SCAN0 predicts that Cd5HgSe4Te2 in P3m1 has a calculated smallest valence-to-conduction band gap at the same k-point of 1.282 eV.
HSE06 hybrid DFT predicts that TiGeO4 in I-4m2 (+1% biaxial strain in the (001) plane) has a calculated smallest valence-to-conduction band gap at the same k-point of 4.243 eV.
DFT (PBEsol) predicts that Ba2YAsO6 in Fm-3m (on the lattice of Ba2ScAsO6) has a calculated smallest valence-to-conduction band gap at the same k-point of 3.993 eV.
TPSS predicts that CdSiN2 in I-42d has a calculated smallest valence-to-conduction band gap at the same k-point of 2.272 eV.
M06-SX gives ScGaN2 in P4mm a calculated smallest valence-to-conduction band gap at the same k-point of 1.812 eV.
HSE06 hybrid DFT gives Mg2HgZnS4 in P3m1 a calculated smallest valence-to-conduction band gap at the same k-point of 2.135 eV.
HSE06 hybrid DFT predicts that BeHg2Te3 in Cmc2_1 has a calculated smallest valence-to-conduction band gap at the same k-point of 1.186 eV.
GW (G₀W₀@PBE) predicts that NaLa2TlTe4 in P2/m has a calculated smallest valence-to-conduction band gap at the same k-point of 1.981 eV.
r²SCAN+D4 gives indium oxide in C2/m (-1.5% uniaxial strain along [100]) a calculated smallest valence-to-conduction band gap at the same k-point of 1.377 eV. As measured, unstrained In2O3 (cubic, Ia-3) has a band gap of 2.8 eV (direct).
r²SCAN+SOC gives Cs4Rb2PAs in P-6m2 a calculated smallest valence-to-conduction band gap at the same k-point of 0.442 eV.
r²SCAN+D3(BJ) gives CdI2-type silicon disulfide a calculated smallest valence-to-conduction band gap at the same k-point of 2.347 eV.
r²SCAN+rVV10 predicts that SrMg5Sb4 in P-3m1 has a calculated smallest valence-to-conduction band gap at the same k-point of 1.670 eV.
HSE06 hybrid DFT predicts that KLiBe2P2 in P-3m1 has a calculated smallest valence-to-conduction band gap at the same k-point of 2.555 eV.
DD-r²SCANH gives titanium dioxide in Ibam a calculated smallest valence-to-conduction band gap at the same k-point of 6.741 eV. In experiments on TiO2 (anatase, I41/amd), the smallest direct gap is 3.5 eV.
HSE06 hybrid DFT predicts that ScGaZnO4 in R3m (+1.5% biaxial strain in the (0001) plane, other dimensions held) has a calculated smallest valence-to-conduction band gap at the same k-point of 4.123 eV.
DFT-LDA predicts that Ca2MgSe3 in P-3m1 has a calculated smallest valence-to-conduction band gap at the same k-point of 2.939 eV.
HSE06+D3 predicts that ZrS2 in P63mc has a calculated smallest valence-to-conduction band gap at the same k-point of 2.574 eV.
r2SCAN meta-GGA predicts that InGa4P5 in R3m (+2% uniaxial strain along [0001], other dimensions held) has a calculated smallest valence-to-conduction band gap at the same k-point of 1.401 eV.
DFT (PBEsol) predicts that CdHgBe5S7 in R3m has a calculated smallest valence-to-conduction band gap at the same k-point of 1.315 eV.
evGW0@r²SCAN predicts that KB2NbO6 in R-3 has a calculated smallest valence-to-conduction band gap at the same k-point of 5.231 eV.
LC-ωPBE predicts that B4CO4 in I-4 has a calculated smallest valence-to-conduction band gap at the same k-point of 12.97 eV.
HSE06 hybrid DFT gives Cd2Zn4SeTe5 in P3m1 a calculated smallest valence-to-conduction band gap at the same k-point of 1.216 eV.
HISS predicts that Ag2CuAsTe4 in I-4 (-1% biaxial strain in the (110) plane) (remark: doubtful) has a calculated smallest valence-to-conduction band gap at the same k-point of 0.571 eV.
HSE06 hybrid DFT predicts that Pb3GeSSe3 in Cm (on the lattice of Pb3SnSSe3) has a calculated smallest valence-to-conduction band gap at the same k-point of 1.090 eV.
HSE06 hybrid DFT gives InGaAl4N6 in P3m1 a calculated smallest valence-to-conduction band gap at the same k-point of 2.539 eV.
r2SCAN meta-GGA predicts that Ga4N3P in Cm (on the lattice of Al4N3P) (remark: doubtful: the gap is so narrow that the bands may be crossed or inverted) has a calculated smallest valence-to-conduction band gap at the same k-point of 0.157 eV.
r²SCAN+SOC predicts that BeCuAgGeS4 in I-4 has a calculated smallest valence-to-conduction band gap at the same k-point of 0.788 eV.
DFT (PBEsol) predicts that RbGaGe in P63/mmc (on the lattice of KGaGe) (remark: doubtful: the gap is so narrow that the bands may be crossed or inverted) has a calculated smallest valence-to-conduction band gap at the same k-point of 0.300 eV.
mBJ gives ZnHgSi2O6 in R3 a calculated smallest valence-to-conduction band gap at the same k-point of 3.606 eV.
HSE06 hybrid DFT gives lanthanum oxytelluride in I4/mmm (+1.5% uniaxial strain along [110]) a calculated smallest valence-to-conduction band gap at the same k-point of 3.024 eV.
r2SCAN meta-GGA gives chalcopyrite copper indium telluride a calculated smallest valence-to-conduction band gap at the same k-point of 0.429 eV. Measurements on CuInTe2 (I-42d) find a band gap of 0.95 eV.
HSE06 hybrid DFT predicts that Y5AlN6 in Cmmm has a calculated smallest valence-to-conduction band gap at the same k-point of 1.488 eV.